First-principles data

1. In₂GaAs₃ (Imm2), (100) surface, t_film = 4.3 Å: GGA-PBEsol E_vac − E_VBM 5.1 eV
2. In₃Ga₂PAs₄ (Imm2), (100) surface, t_film = 8.4 Å: GGA-PBE E_vac − E_VBM 4.9 eV
3. Cu₂WP₂Cl₂, freestanding sheet: r²SCAN+rVV10 (remark: doubtful) E_vac − E_VBM 4.6 eV
4. sphalerite (zinc(II) sulfide), (110) surface, t_film = 5.8 Å: revPBE+D3 E_vac − E_VBM 6.0 eV; vs experiment: ionisation energy 7.5 eV ((110) face, photoemission)
5. 1T-SnSSe, freestanding sheet, 3 monolayers: PBE+D3(BJ) (remark: doubtful) E_vac − E_VBM 5.7 eV
6. Si2N2O (Cmc21), (110) surface, 4.7 Å film: GGA-PBE E_vac − E_VBM 7.0 eV
7. InGaSb₂ (Pmn2₁), (100) surface, t_film = 8.9 Å: HSE06+D3(BJ) E_vac − E_VBM 5.1 eV
8. monoclinic indium orthoniobate, (001) surface, t_film = 7.8 Å: PW91 E_vac − E_VBM 6.6 eV
9. delafossite LaCuO₂ (R3̄m), (112̄0) surface, t_film = 5.8 Å: LDA E_vac − E_VBM 3.5 eV
10. SnGeS₄ (P2/m), freestanding sheet, 1 ML: PBE+D3(BJ) E_vac − E_VBM 6.5 eV
11. Ge₂SeTe (Cm), (010) surface, t_film = 10.1 Å: WC E_vac − E_VBM 4.9 eV
12. Mg₃ZnO₄ (P3m1), (112̄0) surface, t_film = 6.4 Å: TPSS E_vac − E_VBM 5.3 eV
13. TlGaSeTe (P4/mbm), (100) surface, 8.5 Å film: GGA-PBE E_vac − E_VBM 5.5 eV
14. As₄SeS₅, freestanding sheet: GGA-PBE E_vac − E_VBM 5.9 eV
15. indium(II) selenide (InSe) (R3m), freestanding sheet, 1 ML: HSE06@PBE E_vac − E_VBM 6.5 eV
16. indium sesquioxide (In₂O₃) (C2/m), (100) surface, t_film = 11.6 Å: GGA-PBE E_vac − E_VBM 6.3 eV; vs experiment: In2O3 (Ia-3): ionisation energy 8.15 eV
17. SnPtS2Se2, sheet: GGA-PBEsol E_vac − E_VBM 5.4 eV
18. aluminium nitride (AlN) (F4̄3m), (110) surface, t_film = 6.2 Å: r²SCAN E_vac − E_VBM 5.9 eV; vs experiment: AlN (P63mc): ionisation energy 9.5 eV (air-exposed epitaxial film, unchanged after sputter and anneal, synchrotron ARUPS)
19. C (Fd-3m), (110) surface, 20.1 Å film, hydrogen-capped: r²SCAN E_vac − E_VBM 3.0 eV
20. boron monophosphide (BP), freestanding sheet: HSE06 E_vac − E_VBM 5.4 eV
21. Sn₂AsPCl₂ (Pm), freestanding sheet, 1 ML: LDA (remark: doubtful) E_vac − E_VBM 5.9 eV
22. Ga₂AlSb₃ (P3m1), (112̄0) surface, t_film = 4.3 Å: GGA-PBE E_vac − E_VBM 4.9 eV
23. SnSi₃ (Fmm2), (010) surface, film thickness: 19.3 Å, termination: H: optB88-vdW E_vac − E_VBM 4.5 eV
24. ferrous fluoride (FeF₂) (P4₂/mnm), (001) surface, t_film = 5.6 Å: GGA-PBEsol (remark: not the ground state) E_vac − E_VBM 4.4 eV